{"compound": "MgLa2Zn", "space_group": "Fm-3m", "method": "MACE-MPA-0 (machine-learned potential)", "Hill-averaged shear modulus GH [GPa]": 20.63, "VRH Young's modulus [GPa]": 52.61, "elastic constant C11 [GPa]": 53.67, "elastic constant C12 [GPa]": 31.69, "elastic constant C44 [GPa]": 31.40, "ν (Hill average)": 0.275}
{"compound": "Pt6MgAl", "space_group": "Fm-3m", "method": "EAM (force field)", "Hill-averaged shear modulus GH [GPa]": 59.13, "VRH Young's modulus [GPa]": 163.8, "largest normal-mode wavenumber at the simulation cell's Brillouin-zone center [cm-1]": 404.8, "ν (Hill average)": 0.385, "longitudinal sound speed in the polycrystalline material [km s⁻¹]": 4.372, "aggregate shear-wave velocity VS [km s⁻¹]": 1.888}
{"compound": "InSiS3", "space_group": "P-31m", "method": "SevenNet-l3i5+D3(BJ) (machine-learned potential)", "Hill-averaged shear modulus GH [GPa]": 18.31, "VRH Young's modulus [GPa]": 46.70, "elastic constant C11 [GPa]": 97.41, "elastic constant C12 [GPa]": 34.39, "elastic constant C13 [GPa]": 9.86, "elastic constant C33 [GPa]": 43.36}
{"compound": "GeSb2SeTe3", "space_group": "R3m", "method": "LDA", "Hill-averaged shear modulus GH [GPa]": 28.93, "VRH Young's modulus [GPa]": 71.54, "elastic constant C11 [GPa]": 93.32, "elastic constant C12 [GPa]": 24.43, "elastic constant C13 [GPa]": 30.22, "elastic constant C33 [GPa]": 58.25}
{"compound": "CaMg2P2O8", "space_group": "P-3", "method": "PET-MAD-S 1.6 (machine-learned potential)", "Hill-averaged shear modulus GH [GPa]": 31.93, "VRH Young's modulus [GPa]": 85.38, "elastic constant C11 [GPa]": 139.3, "elastic constant C12 [GPa]": 59.52, "elastic constant C13 [GPa]": 64.94, "elastic constant C33 [GPa]": 128.2}
{"compound": "RbKNa2Se2", "space_group": "P4mm", "method": "PBEsol", "Hill-averaged shear modulus GH [GPa]": 11.34, "VRH Young's modulus [GPa]": 28.93, "elastic constant C11 [GPa]": 40.23, "elastic constant C12 [GPa]": 6.70, "elastic constant C13 [GPa]": 16.30}
{"compound": "Ru3Sb", "space_group": "P63/mmc", "method": "SevenNet-0 (machine-learned potential)", "Hill-averaged shear modulus GH [GPa]": 31.38, "VRH Young's modulus [GPa]": 89.63, "elastic constant C11 [GPa]": 269.6, "elastic constant C12 [GPa]": 176.1, "elastic constant C13 [GPa]": 180.5, "elastic constant C33 [GPa]": 260.2}
{"compound": "CoCu8", "space_group": "I4/mmm", "method": "MACE-MPA-0 (machine-learned potential)", "Hill-averaged shear modulus GH [GPa]": 50.75, "VRH Young's modulus [GPa]": 135.2, "elastic constant C11 [GPa]": 221.3, "elastic constant C12 [GPa]": 60.77, "elastic constant C13 [GPa]": 119.6, "elastic constant C33 [GPa]": 164.2}
{"compound": "Na", "space_group": "P63/mmc", "experiment": "Na (Im-3m): shear modulus = 1.7 GPa (295 K, acoustic); Na (bcc, Im-3m): Young's modulus = 6.8 GPa", "method": "PET-OMAD-S (machine-learned potential)", "Hill-averaged shear modulus GH [GPa]": 2.74, "VRH Young's modulus [GPa]": 7.39, "elastic constant C11 [GPa]": 11.84, "elastic constant C12 [GPa]": 8.22, "elastic constant C13 [GPa]": 4.11, "elastic constant C33 [GPa]": 15.82}
{"compound": "Ti6N", "space_group": "Cmmm", "method": "MACE-MPA-0 (machine-learned potential)", "Hill-averaged shear modulus GH [GPa]": 59.54, "VRH Young's modulus [GPa]": 155.6, "ν (Hill average)": 0.307, "longitudinal sound speed in the polycrystalline material [km s⁻¹]": 6.721, "aggregate shear-wave velocity VS [km s⁻¹]": 3.547, "ΘD (elastic) [K]": 477.7}
{"compound": "Au3Ag2In", "space_group": "P-6m2", "method": "PET-OMAD-S (machine-learned potential)", "Hill-averaged shear modulus GH [GPa]": 22.01, "VRH Young's modulus [GPa]": 62.14, "elastic constant C11 [GPa]": 137.8, "elastic constant C12 [GPa]": 115.5, "elastic constant C13 [GPa]": 94.79, "elastic constant C33 [GPa]": 165.4}
{"compound": "ScInGaAl", "space_group": "Pmmm", "method": "SevenNet-l3i5 (machine-learned potential)", "Hill-averaged shear modulus GH [GPa]": 23.23, "VRH Young's modulus [GPa]": 62.48, "ν (Hill average)": 0.345, "longitudinal sound speed in the polycrystalline material [km s⁻¹]": 4.217, "aggregate shear-wave velocity VS [km s⁻¹]": 2.052, "ΘD (elastic) [K]": 255.9}